Computed values

## orthorhombic intermetallic TiRuAl (Amm2), uniaxial strain ∥ [001]: +3%
PET-OMAD-S (machine-learned potential) results
cell volume per atom: 15.2 Å³/atom

## TiMnTe8 (P422)
DFT-LDA results
remark: doubtful: it includes the strain energy of another functional's geometry
formation energy per atom: -0.08 eV atom⁻¹

## LiCu3ZrTe4 (P-43m)
AM05 results
compression modulus: 39 GPa

## tetragonal intermetallic MnCu4Al5 (P4/mmm), -2.25% (100) biaxial strain, out-of-plane dimension fixed
GGA-PBEsol results
magnetic moment: 0.10 μB per atom

## cubic intermetallic Ca8Co (Fm-3m)
r²SCAN results
remark: doubtful
density of states within about 0.2 eV of the Fermi energy: 0.750 states/eV per atom

## rhombohedral ordered Ta0.2Nb0.8P (R-3m), external pressure of 6 GPa
rev-vdW-DF2 results
cell volume per atom: 15.7 Å³/atom

## Co2Ge (P-62m)
r²SCAN+rVV10 results
formation energy per atom: 0.03 eV atom⁻¹

## triclinic C14H12Cl6Si2 (P-1), (001)-plane biaxial strain: +1.5%
r²SCAN+D3(BJ) results
cell volume per atom: 13.4 Å³/atom
experiment: unstrained C14H12Cl6Si2 (P-1): volume = 13.78 Å³/atom (293 K, diffraction)

## NiAs-type AlAs (P6_3/mmc), (0001)-plane biaxial strain: -1%
HSE results
cell volume per atom: 17.8 Å³/atom
experiment: unstrained AlAs (F-43m): volume = 22.67 Å³/atom (diffraction)

## Mg2Ni3Si Laves phase
MS-PBEl results
cell volume per atom: 13.1 Å³/atom

## tetragonal Fe5Ga2Ge (iron gallium germanide) (I4/mmm)
r²SCAN results
remark: doubtful: it includes the strain energy of another functional's geometry
formation energy per atom: 0.10 eV atom⁻¹

## orthorhombic intermetallic Pd2Au2In3Sn (Pmm2)
PET-OMat-S (machine-learned potential) results
softest optical mode frequency at q = 0 (negative if unstable): 21.88 1/cm

## orthorhombic InMoN2 (indium molybdenum nitride) (Pmm2)
GGA-PBEsol results
formation energy per atom: 0.07 eV atom⁻¹

## scheelite-type SrMoO4 (I41/a), at 12 GPa
vdW-DF2 results
cell volume per atom: 13.7 Å³/atom
experiment: SrMoO4 (I41/a) at ambient pressure: volume = 14.55 Å³/atom (diffraction)

## rhombohedral ZnCuSn2O6 (zinc copper tin oxide) (R3)
r²SCAN results
formation energy per atom: -1.51 eV atom⁻¹

## triclinic C18H12N4 (P-1)
HSE06+D3 results
calculated band-gap energy: 2.34 eV